## Sc16Ge15SiO56 in R-3m
HSE06 results
computed band gap: 5.57 eV

## AgCdGaTe3 in I-42d
HSE06 results
computed band gap: 1.15 eV

## Ba2TeBr2 in P-3m1
DD-RSH-CAM with spin-orbit coupling results
computed band gap: 4.33 eV

## ordered GeSe0.5S0.5 in Pmc21
HSE06+D3 results
computed band gap: 1.60 eV
experiment: GeSe0.5S0.5 (alloy, Pnma): band gap = 1.28 eV (optical absorption)

## CuGe3S8F48 in C2/m
r2SCAN+rVV10 results
computed band gap: 0.51 eV

## ZnBeSi2N4 in I-4
HSE06+D3 results
computed band gap: 4.80 eV

## β-sodium ferrite
r2SCAN+U results
computed band gap: 3.57 eV

## YZrNi8B2 in P6/mmm
r²SCAN results
computed band gap: 0.00 eV

## HgInAlSe4 in I-4
HSE06 results
computed band gap: 1.86 eV

## Mg2HgSe3 in P-4m2
HSE06 results
computed band gap: 1.53 eV

## Be2Ge2As3P in C2
G0W0 with spin-orbit coupling results
computed band gap: 1.45 eV

## Ag2ZnSiTe4 in I-4
G0W0 with spin-orbit coupling results
computed band gap: 1.51 eV

## CaBe2P2 in P-3m1
HSE06 results
computed band gap: 1.37 eV

## Gd(SO4)F (gadolinium fluoride sulfate) in P21/c
HSE06 results
computed band gap: 7.40 eV

## LaGeS3 in P21/c, start: r²SCAN
GW (G0W0 from r2SCAN) results
computed band gap: 3.53 eV

## Ca2Sn2O5Cl2 in I4/mmm
HSE06 results
computed band gap: 3.35 eV